Calculated properties

SOGGA run on Ti5As3 in P63/mcm finished: formation enthalpy = -1.0 eV atom⁻¹
PBEsol+SOC run on CeRu2As2 in I4/mmm, (001) biaxial strain, ε = +2% finished: net magnetic moment μ = 0.1 μB/atom; vs expt.: unstrained CeRu2As2 (I4/mmm): saturation moment per atom = 0.234 μB (powder, in a saturating field, along c, 2 K, high-field magnetisation along the easy axis)
DFT-PBEsol run on Mg2FeH6 in Fm-3m, [110], [001] shear strain component = +4.5% (remark: without LO-TO splitting) finished: highest phonon wavenumber at q = 0 (without LO–TO splitting) = 1923 1/cm; vs expt.: unstrained Mg2FeH6 (Fm-3m): highest zone-centre phonon = 1873 cm⁻¹ (Raman and inelastic neutron scattering)
DFT (r2SCAN) run on ordered BaReRhAs1.5P0.5 in C2, under 4.5 GPa finished: lattice parameter a = 5.798 Å, b-axis lattice constant = 12.18 Å, c = 5.804 Å, ρ = 8.986 g cm⁻³, ⟨dNN⟩ = 2.562 Å, average of the 4 shortest interatomic distances from the Re site = 2.405 Å
r2SCAN+SOC run on Lu5BiTe4 in Immm finished: mean density of states in a window of roughly ±0.2 eV centred on EF = 0.469 states/eV per atom
DFT-PBEsol run on Ta2MnOs in P4/mmm finished: mean density of states in a window of roughly ±0.2 eV centred on EF = 0.759 states/eV per atom, mean magnitude of the group velocity on the Fermi surface = 3.186 10⁵ m/s, spin polarization around the Fermi energy = 43.23 %, largest on-site spin moment = 0.323 μ_B
DFT-PBEsol run on LaInS2 in R-3m, -1.5% biaxial strain in the (0001) plane finished: mean atomic volume = 27 Å3/atom
MACE-MPA-0 (machine-learned potential) run on In2GaPBi2 in I-4m2, on the lattice of In2GaPSb2 finished: bulk modulus K = 63 GPa
MACE-MPA-0 (machine-learned potential) run on Ta11Cr in Cmmm, (001) biaxial strain, ε = +2.4% finished: strain energy per atom = 12.50 meV/atom, mean in-plane stress (negative in compression) = 4.387 GPa
mBEEF run on IrCoCu2Al6 in P3m1 finished: mean density of states in a window of roughly ±0.2 eV centred on EF = 0.235 states/eV per atom
DFT-PBEsol run on Sr2AlNbO6 in Fm-3m, uniaxial [111] strain of +1.2% (remark: doubtful: the result may have an error that comes from the set-up or the analysis) finished: effective mass of electrons = 0.86 m₀
MACE-MPA-0 (machine-learned potential) run on Ag2HgSiS4 in Pmn21 (remark: without LO-TO splitting) finished: highest phonon wavenumber at q = 0 (without LO–TO splitting) = 463 1/cm
DFT-PBEsol run on MgIr2CoC in P4/mmm finished: formation enthalpy = -0.1 eV atom⁻¹
MACE-MPA-0 (machine-learned potential) run on CrRuIr2 in P4/mmm finished: mean atomic volume = 14 Å3/atom
r2SCAN+rVV10 run on MgCu2Cl6 in C2/m (remark: doubtful: the gap is so narrow that the bands may be inverted) finished: hole conductivity effective mass (directional harmonic mean) = 1.802 m₀
PET-OMat-S (machine-learned potential) run on Cr3Fe5 in Cmmm finished: bulk modulus K = 115 GPa
DFT-PBEsol run on SnS2, 2D form finished: EA = 5.2 eV
DFT (r2SCAN) run on Ta2Ru4NiIr in P4/mmm finished: mean atomic volume = 14 Å3/atom
hybrid DFT (HSE06) run on ordered GeZnSe0.5Te1.5 in P3m1 finished: theoretical bandgap = 0.5 eV
vdW-DF run on TiCo in Pm-3m, -3.6% uniaxial deformation along [111], cell otherwise fixed (remark: doubtful) finished: net magnetic moment μ = 0.3 μB/atom
DFT (LDA) run on Sr2CoPd3Ga4 in P-4m2 finished: net magnetic moment μ = 0.0 μB/atom
HSE06+D3(BJ) run on SnO in Pmn21, [100], [001] shear strain component = +6.75% finished: theoretical bandgap = 2.1 eV; vs expt.: unstrained SnO (P4/nmm): band gap = 0.7 eV
vdW-DF3-opt2 run on HfCuIr2Co2Al2 in P-4m2, (001) biaxial strain, ε = -1.5% finished: mean density of states in a window of roughly ±0.2 eV centred on EF = 0.406 states/eV per atom
DFT (r2SCAN) run on KCl3 in R-3m finished: elastic constant C11 = 10.83 GPa, elastic constant C12 = 9.46 GPa, elastic constant C13 = 11.06 GPa, elastic constant C33 = 28.21 GPa, elastic constant C44 = -1.34 GPa